Simulation summary

According to rev-vdW-DF2, Pb2MgI6 (space group P-31m, no. 162) has a calculated Eg of 2.52 eV.
According to DFT (PBEsol), LaYO3 (space group P3m1, no. 156) (-2.25% biaxial strain in the (0001) plane, other dimensions held) has a calculated Eg of 4.12 eV.
At the HSE06 hybrid DFT level, PtGe2 (space group Pnnm, no. 58) (+1% biaxial strain in the (001) plane) shows a calculated Eg of 0.00 eV. As measured, unstrained PtGe2 (Pnnm) has a band gap of 0 eV (metallic, no gap).
At the HSE06 hybrid DFT level, TiPt2Ge3 (space group Pm, no. 6) (on the lattice of HfPt2Ge3) shows a calculated Eg of 0.00 eV.
According to HSEsol, Ba2SrWO6 (space group Fm-3m, no. 225) (on the lattice of Ba2CaWO6) has a calculated Eg of 4.41 eV.
According to HSEsol+SOC, BaCaZn (space group P4/nmm, no. 129) has a calculated Eg of 0.00 eV.
According to HSE06 hybrid DFT, Ir2Cu2Ni (space group R-3m, no. 166) (on the lattice of Ir2Cu2Pd) has a calculated Eg of 0.00 eV.
According to HSE06 hybrid DFT, YbNi4Cd (space group F-43m, no. 216) (-1% biaxial strain in the (111) plane) has a calculated Eg of 0.00 eV.
At the HSE06 hybrid DFT level, HfTaPt10 (space group C2/m) (-1% biaxial strain in the (001) plane) shows a calculated Eg of 0.00 eV.
At the DFT (PBEsol) level, Sn2Ge3C (space group P3m1) (+2.4% biaxial strain in the (10-10) plane) shows a calculated Eg of 0.00 eV.
At the r2SCAN meta-GGA level, CsCdP (space group P-6m2) shows a calculated Eg of 0.62 eV.
At the r2SCAN meta-GGA level, CuAl2Se3I (space group Cm, no. 8) (at 2 GPa) shows a calculated Eg of 1.74 eV.
At the HSE06 hybrid DFT level, TiMnSn2O8 (space group Immm) shows a calculated Eg of 1.72 eV.
At the HSE06 hybrid DFT level, YSbSe (space group I4/mmm, no. 139) shows a calculated Eg of 0.00 eV.
According to TPSSh, Zn3NF3 (space group Pm-3m, no. 221) has a calculated Eg of 2.22 eV.
According to HSE06 hybrid DFT, Hf3NbCN3 (space group P4/mmm, no. 123) has a calculated Eg of 0.00 eV.
At the LDA (VWN) level, ordered Mg0.5Zn0.5Te (space group P-31m, no. 162) shows a calculated Eg of 0.00 eV.
According to DFT (PBEsol), A15 Fe (space group Pm-3n) (+2.4% biaxial strain in the (001) plane, other dimensions held) has a calculated Eg of 0.00 eV. In experiments on unstrained Fe (Im-3m), the band gap is 0 eV (a metal, no gap).
At the HSE06+D3 level, HfTi2S6 (space group R-3, no. 148) (on the lattice of HfZr2S6) shows a calculated Eg of 1.42 eV.
At the r2SCAN meta-GGA level, wurtzite BeS shows a calculated Eg of 4.11 eV. Experimentally, BeS (F-43m) has a band gap of 5.5 eV.
According to HSE06 hybrid DFT, Na2CuGaF6 (space group C2/m) has a calculated Eg of 4.27 eV.
At the DFT (PBEsol) level, Rb4AuI3 (space group Cmmm, no. 65) (at 2 GPa) shows a calculated Eg of 3.38 eV.
At the DFT (PBEsol) level, FrKF2 (space group R-3m, no. 166) shows a calculated Eg of 5.03 eV.
At the HSE06 hybrid DFT level, ordered Ge0.5Si5.5C (space group R3m, no. 160) shows a calculated Eg of 0.00 eV.